Simulation summary

Task: estimate the DFT (r2SCAN) result for tetragonal ordered CuGa0.5Al1.5 (P-4m2).
Answer: phonon-limited resistivity at 300 K 4.8 μΩ cm

Task: estimate the PET-OMat-S (machine-learned potential) result for orthorhombic Sr2Au2ZnSi5 (Amm2).
Answer: shear modulus (Hill average) 29.15 GPa, Young's modulus (Hill average) 76.77 GPa, highest zone-centre vibration of the computed cell 346.2 cm⁻¹, energy of mixing from SrAuZn3 and SrAuSi3 in the I4mm structure 19.45 meV/atom, Poisson's ratio (Hill average) 0.317 and longitudinal speed of sound in a polycrystal 4.127 km/s

Task: estimate the BEEF-vdW result for rhombohedral YLuPdZnO6 (R3).
Answer: hole mass (harmonic mean over directions) 1.791 m_e, highest zone-centre vibration of the computed cell 578.3 cm⁻¹ and energy of mixing from Y2PdZnO6 and Lu2PdZnO6 in the R-3 structure 0.522 meV/atom

Task: estimate the rVV10 result for tetragonal NiFeSe2 (P-4m2) (remark: not the ground state).
Answer: volume 18.8 Å³/atom

Q: What does DFT (r2SCAN) give for monoclinic BaKAuF6 (C2) (remark: without LO-TO splitting)?
A: The top optical phonon is 626 cm-1.

Q: What does hybrid DFT (HSE06) give for monoclinic Na2Cu2ZrO4 (C2/m)?
A: The calculated smallest direct gap is 3.731 eV.

Task: estimate the DFT (PBEsol) result for MnSn2 (P4/mmm) (remark: not the ground state).
Answer: energy of formation 0.17 eV/atom
Experiment gives MnSn2 (tetragonal, I4/mcm) a formation enthalpy of -27.4 kJ/mol (298 K).

Task: estimate the DFT (LDA) result for cubic TiIrCoAl (F-43m) (remark: doubtful: the smearing may have much effect on the result).
Answer: largest spin moment on one atom 0.576 μB

Q: What does DFT (PBEsol) give for tetragonal SrCaGa (P4/nmm)?
A: The volume is 32.6 Å³/atom.

Q: What does DFT (r2SCAN) give for rhombohedral Ta3NbV6Al2 (R3m)?
A: The volume is 15.1 Å³/atom.

Q: What does PET-OMat-S (machine-learned potential) give for orthorhombic YCuSe2 (Pnma)?
A: The bulk modulus is 55 GPa.

Task: estimate the BEEF-vdW result for monoclinic SrLaPd2As2 (C2/m).
Answer: density of states within about 0.4 eV of the Fermi level 0.391 states/eV per atom

Task: estimate the TASK result for tetragonal K2TlInCl8 (I-4) (2 GPa).
Answer: calculated smallest direct gap 3.610 eV

Task: estimate the DFT (r2SCAN) result for cubic Ti8CN (Fm-3m).
Answer: lattice constant a 8.380 Å, density 4.616 g/cm³ and mean distance to the nearest neighbour 2.256 Å

Task: estimate the DFT (PBEsol) result for Au3Ag2 (Immm).
Answer: density of states within about 0.2 eV of the Fermi level 0.266 states/eV per atom

Task: estimate the hybrid DFT (HSE06) result for delta-Ga2O3.
Answer: calculated band gap 4.32 eV
In the lab, Ga2O3 (phase not stated) shows a band gap of 4.8 eV (native surface oxide on Ga).

Q: What does DFT (PBEsol) give for BaSr2S3 (Immm)?
A: The lowest optical phonon at the zone centre (negative if imaginary) is -98.67 cm⁻¹.

Task: estimate the DFT (PBEsol) result for LaAgMg3In2 (P-4m2).
Answer: energy of formation -0.26 eV/atom

Q: What does BEEF-vdW give for hexagonal Hf4AsC2S (P-6m2)?
A: The density of states within about 0.2 eV of the Fermi level is 0.335 states/eV per atom.

Task: estimate the GFN1-xTB (tight binding) result for GeSi9 (Imm2).
Answer: mean electron mass 0.40 m_e

Task: estimate the hybrid DFT (HSE06) result for KRb3Mg4Bi4 (I4mm).
Answer: density 4.781 g/cm³, mean distance to the nearest neighbour 3.246 Å, lattice constant a 7.004 Å, lattice constant c 17.40 Å, mean distance from Rb to its 9 nearest neighbours 3.856 Å and mean distance from K to its 9 nearest neighbours 3.800 Å

Q: What does WC give for orthorhombic ScCo2BSi (Fmm2)?
A: The density of states within about 0.4 eV of the Fermi level is 0.472 states/eV per atom.

Task: estimate the DFT (r2SCAN) result for monoclinic Ba2CaWO6 (C2/m) (uniaxially strained by +2% along [001], zero transverse strain).
Answer: calculated smallest direct gap 3.326 eV
In the lab, unstrained Ba2CaWO6 (I4/m) shows an optical gap of 3.6 eV (at room temperature, from the onset of optical absorption).

Q: What does SevenNet-l3i5 (machine-learned potential) give for CrPt4 (I4/m) (remark: not the ground state)?
A: The lowest optical phonon at the zone centre (negative if imaginary) is 67.58 cm⁻¹.